DFT results

- AlO(OH) (Pmn21): r²SCAN a-axis length 2.830 angstrom, b 4.221 angstrom, lattice parameter c 4.710 angstrom; vs measured: a = 2.832, b = 4.224, c = 4.713 Å (diffraction, on the paper's own axes)
- tausonite (strontium titanate): SCAN a-axis length 3.897 angstrom; vs measured: a = 3.9 Å (cubic perovskite, ceramic, 298 K, powder XRD)
- cubic Cd4As2I3 (Pa-3, No. 205): r²SCAN+rVV10 a-axis length 13.018 angstrom; vs measured: a = 12.993 Å (diffraction)
- Ba2YInSe5 (Cmc21): vdW-DF3-opt2 a-axis length 4.266 angstrom, b 18.719 angstrom, lattice parameter c 13.253 angstrom; vs measured: a = 4.252, b = 18.74, c = 13.271 Å (153 K, diffraction, on the paper's own axes)
- alpha-KHF2 (I4/mcm): optB86b-vdW a-axis length 5.647 angstrom, lattice parameter c 6.733 angstrom; vs measured: a = 5.68, c = 6.82 Å (F5_2 type)
- Cs2ZnGe3S8 (P21/c): HSEsol (remark: it relaxed far from the starting structure) a-axis length 7.242 angstrom, b 16.870 angstrom, lattice parameter c 15.500 angstrom, lattice angle β 124.06 °
- BaGd2CuO5 (Pnma): HSE a-axis length 12.288 angstrom, b 5.713 angstrom, lattice parameter c 7.252 angstrom; vs measured: a = 12.321, b = 5.724, c = 7.226 Å (diffraction, on the paper's own axes)
- monoclinic barium zinc vanadium oxide Ba2ZnV2O8 (P2_1/c, No. 14): MS2 a-axis length 7.953 angstrom, b 16.138 angstrom, lattice parameter c 6.143 angstrom, lattice angle β 90.43 °
- berndtite (tin disulfide) (P-3m1, No. 164): HSE a-axis length 3.665 angstrom, lattice parameter c 6.786 angstrom; vs measured: a = 3.652, c = 5.902 Å (hexagonal, single crystal, halogen-free vapor transport, 5% excess sulfur, X-ray diffraction)
- BeI2 (I41/acd): MS2 a-axis length 12.854 angstrom, lattice parameter c 21.027 angstrom; vs measured: a = 12.19, c = 21.325 Å (diffraction)
- Th3P4-type Nd3Te4: vdW-DF3-opt2 a-axis length 9.461 angstrom; vs measured: a = 9.43 Å (Th3P4 type)
- orthorhombic GdSi (gadolinium monosilicide) (Pnma, No. 62): DFT-LDA a-axis length 7.851 angstrom, b 3.793 angstrom, lattice parameter c 5.644 angstrom; vs measured: a = 7.973, b = 3.858, c = 5.753 Å (diffraction, on the paper's own axes)
- monoclinic potassium silver indium selenide K2AgIn3Se6 (C2/c, No. 15): vdW-DF-cx a-axis length 11.669 angstrom, b 11.665 angstrom, lattice parameter c 21.408 angstrom, lattice angle β 98.07 °
- hexagonal yttrium orthoaluminate (P6_3/mmc, No. 194): vdW-DF3-opt2 a-axis length 3.455 angstrom, lattice parameter c 11.422 angstrom; vs measured: a = 3.68, c = 10.52 Å (diffraction)
- α-manganese arsenide: PBE+U a-axis length 3.871 angstrom, lattice parameter c 6.071 angstrom; vs measured: a = 3.724, c = 5.706 Å (α, NiAs type)
- cubic Sc-Co compound ScCo2 (Fd-3m, No. 227): r²SCAN+D3 a-axis length 6.855 angstrom; vs measured: a = 6.89 Å (diffraction)
- GdAgGe (P-62m): GGA-PBEsol a-axis length 7.086 angstrom, lattice parameter c 4.210 angstrom; vs measured: a = 7.165, c = 4.234 Å (diffraction)
- tetragonal Mn2Sb (P4/nmm): vdW-DF3-opt2 a-axis length 3.888 angstrom, lattice parameter c 6.314 angstrom; vs measured: a = 4.09, c = 6.57 Å (C38 type)
- Si (silicon): HSE a-axis length 5.441 angstrom; vs measured: a = 5.43 Å (298 K)
- Ba2CoWO6 (Fm-3m): r²SCANh a-axis length 8.097 angstrom; vs measured: a = 8.106 Å (cubic double perovskite, rock-salt ordered, 300 K, neutron powder diffraction)
- trigonal strontium bismuth oxide SrBi2O6 (P-31m, No. 162): B3LYP a-axis length 5.614 angstrom, lattice parameter c 5.427 angstrom; vs measured: a = 5.541, c = 5.34 Å (diffraction)
- orthorhombic BaTi4O9 (barium tetratitanate) (Pmmn, No. 59): HSE a-axis length 3.773 angstrom, b 14.548 angstrom, lattice parameter c 6.310 angstrom; vs measured: a = 3.794, b = 14.527, c = 6.293 Å (on the paper's own axes)
- rock-salt lanthanum monotelluride: PBE0 a-axis length 6.455 angstrom; vs measured: a = 6.429 Å (NaCl type)
- monoclinic ErCl3 (erbium chloride) (C2/m, No. 12): r²SCANh a-axis length 6.823 angstrom, b 11.785 angstrom, lattice parameter c 6.581 angstrom, lattice angle β 109.66 °